Simulation summary

Compound  Symmetry  Case  Method  Result  lab value
Al$_{2}$Se$_{2}$Te  I4$_{1}$md  -  HSE12  calculated largest gap near E$_{F}$ 3.611 eV; calculated electronic gap between occupied and empty levels 3.611 eV  -
delafossite ScCuO$_{2}$  R$\bar{3}$m  -  HSE  calculated largest gap near E$_{F}$ 3.628 eV; calculated electronic gap between occupied and empty levels 3.628 eV  optical gap 3.88 eV (3-layer polytype, powder, UV-vis absorption spectra)
ordered Ga$_{0.2}$Al$_{0.8}$P$_{0.8}$As$_{0.2}$  I$\bar{4}$  -  LDA  calculated largest gap near E$_{F}$ 1.496 eV; calculated electronic gap between occupied and empty levels 1.496 eV  -
ordered Sc$_{2}$Hf$_{0.5}$Ti$_{0.5}$O$_{5}$  Cm  substitutional Cd impurity at the Sc site (site 1 of 4), 1 in 12  HSE  calculated largest gap near E$_{F}$ 2.848 eV; calculated electronic gap between occupied and empty levels 2.032 eV; total spin moment per cell 1 μ_B; largest on-site spin moment 0.543 μ_B  -
caesium octahydrotriborate  Cmcm  substitutional Si impurity at the B site (5-fold site), 1 in 18  HSEsol  calculated largest gap near E$_{F}$ 2.989 eV; calculated electronic gap between occupied and empty levels 1.704 eV; total spin moment per cell 1 μ_B; largest on-site spin moment 0.062 μ_B  -
MgZn$_{5}$SSe$_{5}$  Cm  neutral vacant Se site (site 3 of 5), 36-atom cell  WC  calculated largest gap near E$_{F}$ 1.949 eV; calculated electronic gap between occupied and empty levels 1.949 eV  -
ordered GaP$_{0.25}$As$_{0.5}$Sb$_{0.25}$  Pm  -  HSE  calculated largest gap near E$_{F}$ 0.618 eV; calculated electronic gap between occupied and empty levels 0.618 eV  -
ordered Mg$_{0.75}$Hg$_{0.25}$Te  P$\bar{4}$3m  substitutional Se impurity at the Te site, 1 in 16  HSE  calculated largest gap near E$_{F}$ 1.993 eV; calculated electronic gap between occupied and empty levels 1.993 eV  -
In4Al3N7  I-4m2  Pb substituting for In (site 1 of 2), 25% Pb  LC-ωPBE  calculated largest gap near E$_{F}$ 0.952 eV; calculated electronic gap between occupied and empty levels 0.000 eV  -
ordered In$_{0.6}$Al$_{0.4}$N  R$\bar{3}$m  neutral antisite In on the Al sublattice, 70-atom cell  LDA  calculated largest gap near E$_{F}$ 1.308 eV; calculated electronic gap between occupied and empty levels 1.308 eV  In0.6Al0.4N (alloy, P63mc): optical gap 2.3 eV (film, 298 K, apparent gap, high residual carrier concentration, optical transmittance)
vacancy-ordered double perovskite potassium hexachlorotitanate  -  -  TASK  calculated largest gap near E$_{F}$ 2.780 eV; calculated electronic gap between occupied and empty levels 2.780 eV  -
ordered In$_{0.125}$Al$_{0.875}$P$_{0.75}$As$_{0.25}$  Cm  -  mTASK  calculated largest gap near E$_{F}$ 2.579 eV; calculated electronic gap between occupied and empty levels 2.579 eV  -